| crystal | symmetry | system | observed | method | remark | bulk modulus B [GPa] |
|---|---|---|---|---|---|---|
| 3C-SiC | No. 216 | - | bulk modulus 227 GPa (3C, Raman) | DFT (PBE) | - | 213 |
| ScInN2 | R-3m | - | - | DFT (PBE) | - | 179 |
| Pt2Th | No. 227 | in the unit cell of ThIr2 | - | MACE-MPA-0 (machine-learned potential) | - | 220 |
| GaBN2 | No. 156 | - | - | DFT (PBEsol) | - | 246 |
| ZrSiN2O | Cc | - | - | DFT (PBE) | - | 126 |
| Al5PAs4 | R3m | - | - | GFN1-xTB (tight binding) | - | 68 |
| alpha-Sn | - | - | bulk modulus 43 GPa (diamond cubic (alpha)) | GFN1-xTB (tight binding) | - | 59 |
| SbBiO4 | No. 63 | - | - | DFT (PBEsol) | - | 107 |
| Al5BAs6 | No. 156 | - | - | MACE-MPA-0 (machine-learned potential) | - | 79 |
| ilmenite-type TiMgO3 | - | - | bulk modulus 161 GPa (single crystal, high-pressure single-crystal X-ray diffraction) | DFT (PBE) | - | 160 |
| Cu3MgO4 | No. 8 | - | - | SevenNet-0 (machine-learned potential) | - | 116 |
| NbMn2TiO8 | No. 65 | - | - | PET-OMat-S (machine-learned potential) | not the ground state | 182 |
| BiY | No. 225 | in the unit cell of YSb | - | optB86b-vdW | - | 73 |
| MoWO6 | No. 123 | - | - | PET-OMat-S (machine-learned potential) | - | 206 |
| rock-salt SnP | Fm-3m | - | - | AM05 | - | 79 |
| zinc blende SiSn | - | - | - | optB88-vdW | - | 52 |
| Sn2ZnCdO6 | No. 146 | - | - | DFT (PBEsol) | - | 148 |
| Pb4SSe3 | Pmm2 | - | - | vdW-DF-C09 | doubtful | 58 |
| In4P3N | No. 215 | - | - | GFN1-xTB (tight binding) | - | 67 |
| Ru | No. 225 | - | Ru (P63/mmc): bulk modulus 320.8 GPa (298 K, isothermal) | DFT (PBEsol) | - | 342 |
| Bi4PO4I | No. 12 | - | - | SevenNet-0 (machine-learned potential) | - | 51 |
| Zn2SeTe | No. 156 | - | - | DFT (PBE) | - | 48 |
| NbTaC2 | No. 187 | - | - | MACE-MPA-0 (machine-learned potential) | - | 285 |
| ZrSnO3 | No. 221 | under 5 GPa pressure | - | PET-MAD-S 1.6 (machine-learned potential) | - | 186 |
| AlInN2 | No. 166 | in the unit cell of ScAlN2 | - | PET-OMat-S (machine-learned potential) | - | 271 |
| Ta3HfC4 | No. 221 | in the unit cell of Ta3NbC4 | - | MACE-MPA-0 (machine-learned potential) | - | 384 |
| ZnSiN2 | No. 156 | - | - | DFT-LDA | - | 195 |
| MgPd | No. 123 | - | - | PET-OMAD-S (machine-learned potential) | - | 99 |
| CoCu3AgCd3 | P4mm | - | - | PET-OMat-S (machine-learned potential) | not the ground state | 92 |
| B5P3As2 | No. 160 | - | - | PET-OMAD-S (machine-learned potential) | - | 148 |
| CuH | P63mc | - | bulk modulus 72.5 GPa (298 K, DAC XRD compression) | DFT (PBE) | - | 114 |
| GeSnO4 | Cmmm | - | - | DFT (PBEsol) | - | 211 |